LAK run on CuPt2IrAl4 (Cmmm) finished: density of states within about 0.2 eV of the Fermi level = 0.344 states/eV per atom
DFT-HSE06 run on triclinic Sr4As2ClBr (P-1, #2) finished: lattice constant a = 8.895 Å, lattice constant b = 8.944 Å, lattice constant c = 8.968 Å, density = 4.012 g/cm³, mean distance to the nearest neighbour = 3.083 Å, shortest distance from Br to its first shell of neighbours = 3.190 Å
DFT-HSE06 run on orthorhombic Pb3STe2 (Immm, #71) finished: volume = 31.8 Å³/atom
rSCAN run on orthorhombic Pt6GeSi2 (Fmmm, #69), +1.6% equibiaxial strain in (001) finished: density of states within about 0.2 eV of the Fermi level = 0.249 states/eV per atom
DFT-PBEsol run on monoclinic Ga2Al3AsSb4 (Cm, #8), +1% [010] uniaxial strain finished: hole mass (harmonic mean over directions) = 0.102 m_e, energy relative to the unstrained cell = 0.665 meV/atom, uniaxial stress, positive in tension = 0.795 GPa
PET-OMat-S+D3(BJ) (machine-learned potential) run on MgCu2TiTe4 (I-42m) finished: shear modulus (Hill average) = 9.77 GPa, Young's modulus (Hill average) = 27.62 GPa, elastic constant C11 = 61.17 GPa, elastic constant C12 = 49.30 GPa, elastic constant C13 = 48.87 GPa, elastic constant C33 = 64.69 GPa
r2SCAN+D3(BJ) run on triclinic C18H12F4 (P-1, #2), +1% [010] uniaxial strain finished: volume = 9.9 Å³/atom; vs measured: unstrained C18H12F4 (P-1): volume = 10.41 Å³/atom (183 K, diffraction)
SevenNet-0 (machine-learned potential) run on orthorhombic Mn3Al5 (Cmmm, #65) (remark: doubtful: it relaxed to a cell whose proportions differ from the given one's by over 8%) finished: volume = 13.5 Å³/atom
DFT-PBEsol run on orthorhombic CaV2S4 (Pnma, #62) finished: volume = 17.4 Å³/atom
DFT-PBEsol run on tetragonal Hf4CB (I41md, #109), lattice parameters set to Hf4CN values finished: density of states within about 0.4 eV of the Fermi level = 0.737 states/eV per atom
DFT-PBEsol run on monoclinic La2FeAlO6 (C2/m, #12), +2% equibiaxial strain in (001) (remark: doubtful) finished: mean electron mass = 2.07 m_e
TPSS run on trigonal HfNbCS (P-3m1, #164) (remark: doubtful: it includes the strain energy of another functional's geometry) finished: energy relative to the P-6m2 order = 3.472 meV/atom
DFT (LDA) run on trigonal ZnTiF6 (P-31c, #163) finished: hole mass (harmonic mean over directions) = 3.323 m_e, shear modulus (Hill average) = 36.50 GPa, Young's modulus (Hill average) = 94.92 GPa, elastic constant C11 = 112.5 GPa, elastic constant C12 = 53.69 GPa
DFT-r2SCAN run on tetragonal CsCoC4O4 (I-4, #82) finished: volume = 18.4 Å³/atom
vdW-DF2 run on Co3Cu3Bi2 (Amm2), on the lattice of Co3Cu3Sn2 finished: density of states within about 0.2 eV of the Fermi level = 0.911 states/eV per atom, spin polarisation near the Fermi level = -41.10 %, largest spin moment on one atom = 1.000 μB
SOGGA run on orthorhombic TiV2CrN4 (Cmmm, #65) (remark: doubtful) finished: net moment = 0.04 μB/atom
DFT-r2SCAN run on trigonal GaSiO3 (P-31m, #162) finished: volume = 11.5 Å³/atom
r2SCAN+D3(BJ) run on monoclinic C4H6P10 (P21/c, #14) finished: density = 1.986 g/cm³, mean distance to the nearest neighbour = 1.582 Å, lattice constant a = 4.201 Å, lattice constant b = 14.54 Å, lattice constant c = 9.963 Å, β of the conventional cell = 91.86 °
DFT-PBEsol run on Ta5W2 (I4/mmm) finished: volume = 17.0 Å³/atom
PET-OMat-S (machine-learned potential) run on tetragonal Co2AuCuN (P4/mmm, #123) (remark: not the ground state) finished: bulk modulus = 174 GPa
DFT-PBEsol run on triclinic MgY2Zn2Cd2 (P-1, #2) finished: calculated band gap = 0.00 eV
DFT-HSE06 run on hexagonal Hf3Ta3GeSi2 (P-62m, #189) finished: volume = 17.8 Å³/atom
DFT-PBEsol run on tetragonal VPt2Ge (I4/mmm, #139) (remark: not the ground state) finished: net moment = 0.30 μB/atom
DFT (LDA) run on rhombohedral Hf3TaSe8 (R-3m, #166) finished: reflectance at 589 nm = 41.94 %, refractive index at 589 nm = 2.488, extinction coefficient at 589 nm = 2.231, refractive index at 193 nm = 2.083, extinction coefficient at 193 nm = 2.163
DFT-PBEsol run on tetragonal In2AlSe4 (I-4, #82), +1.5% equibiaxial strain in (001) finished: density of states within about 0.2 eV of the Fermi level = 0.326 states/eV per atom, energy relative to the unstrained cell = 0.640 meV/atom, mean in-plane stress, positive in tension = 0.213 GPa
DFT-HSE06 run on cubic CrAl (Fd-3m, #227) finished: volume = 14.7 Å³/atom
SevenNet-l3i5 (machine-learned potential) run on tetragonal ScTi2Cr3 (P4/mmm, #123) finished: volume = 15.1 Å³/atom
DFT-PBEsol run on tetragonal LiNbPt2 (P4/mmm, #123), +1% equibiaxial strain in (001) finished: density of states within about 0.2 eV of the Fermi level = 0.588 states/eV per atom, mean Fermi velocity = 5.609 10⁵ m/s, energy relative to the unstrained cell = 2.255 meV/atom, mean in-plane stress, positive in tension = 2.253 GPa
DFT-HSE06 run on trigonal Ta3MoW2C3 (P3m1, #156) finished: volume = 13.0 Å³/atom
PBEsol+DMFT run on FePt2Ga (I4/mmm), +2% uniaxial strain along [001] finished: largest lasting moment of a d shell in the paramagnet = 2.676 μB, largest instantaneous moment of a d shell = 2.839 μB
DFT-HSE06 run on Sb2InSn (P4/mmm), -3% biaxial strain in the (001) plane (remark: doubtful) finished: energy relative to the unstrained cell = 29.18 meV/atom
PBEsol+SOC run on cubic MgFe3O4 (Pm-3m, #221), moments aligned in the same direction finished: density of states within about 0.2 eV of the Fermi level = 0.696 states/eV per atom, largest spin moment on one atom = 3.585 μB, largest orbital moment on one atom, in size = 0.081 μB